When Pb2InNbO6 (Imm2) is calculated with HSE, the calculated band gap is 3.91 eV.
We ran HSE on rhombohedral Bi2Te3 and found that its calculated band gap is 0.75 eV. As measured, it has a band gap of 0.13 eV (tetradymite-type, 300 K).
When Ba3N (P63/mcm) is calculated with HSE, the calculated band gap is 0.00 eV. In the lab, Ba3N (P63/mcm) shows a band gap of 0 eV (metallic, no gap).
When Li5TiN3 (Imm2) is calculated with HSE, the calculated band gap is 3.78 eV.
We ran HSE on AgIrO2 (R-3m) and found that its calculated band gap is 1.60 eV.
When KSr2TaO5 (Immm) is calculated with HSE, the calculated band gap is 4.93 eV.
We ran HSE on NaTaSeF4 (Cc) and found that its calculated band gap is 2.76 eV.
When KGeAs (R3m) is calculated with HSE, the calculated band gap is 1.08 eV.
We ran HSE on Sb2O2(SO4) (C2/c) and found that its calculated band gap is 4.97 eV.
We ran r2SCAN+rVV10 on K2MoO3S (C2/m) and found that its calculated band gap is 3.20 eV.
When Na2AuBi (Cmcm) is calculated with HSE, the calculated band gap is 0.66 eV.
We ran HSE on MoOF4 (I4) and found that its calculated band gap is 5.53 eV.
When K2WO4 (C2/m) is calculated with HSE, the calculated band gap is 6.28 eV.
We ran HSE on SnGeO3 (R-3) and found that its calculated band gap is 3.08 eV.
We ran rev-vdW-DF2 on LiSbS2 (Fdd2) and found that its calculated band gap is 0.36 eV.
We ran HSE on CsInO2 (R-3m) and found that its calculated band gap is 3.61 eV.
When TaMoSe3Br (P3m1) is calculated with r2SCAN+D4, the calculated band gap is 0.46 eV.
We ran r²SCAN on Mo2CuB3 (P-6m2) and found that its calculated band gap is 0.00 eV.
When SrZnIn (P63/mmc) is calculated with r²SCAN, the calculated band gap is 0.00 eV.
When Sr2LaNi (Cmcm) is calculated with r²SCAN, the calculated band gap is 0.00 eV.
We ran DD-r2SCANH with spin-orbit coupling on Ba2LaGaO5 (Ima2) and found that its calculated band gap is 6.29 eV.
When Ra2CaBr6 (P-62m) is calculated with HSE, the calculated band gap is 4.50 eV.
We ran HSE on BaAl(BO3)F2 (P-62c) and found that its calculated band gap is 8.30 eV. As measured, BaAl(BO3)F2 (P-62c) has an optical gap of 7.52 eV (UV absorption edge).
We ran r2SCAN+rVV10 on NdB4 (P4/mbm) (remark: 4f levels left out) and found that its calculated band gap is 0.00 eV.
When Cs2GeCl6 (Fm-3m) is calculated with HSE, the calculated band gap is 3.46 eV.
We ran HSE on ordered Rb0.5Na0.5SnP (P-3m1) and found that its calculated band gap is 0.98 eV.
We ran HSE on Cs2LiYCl6 (P-3m1) and found that its calculated band gap is 6.36 eV. Measurements on Cs2LiYCl6 (Fm-3m) find a band gap of 7.5 eV (estimate from optical spectroscopy).
When Cs2PdC2 (P-3m1) is calculated with r2SCAN+rVV10, the calculated band gap is 1.86 eV.
When K2O2 (Immm) is calculated with HSE, the calculated band gap is 3.98 eV.
We ran r²SCAN on Sr4OI3Br3 (P63mc) and found that its calculated band gap is 4.76 eV.
When AgNO3·H2O (P1) is calculated with HSE, the calculated band gap is 3.40 eV.
We ran r²SCAN on LiSe (P63/mmc) and found that its calculated band gap is 0.00 eV.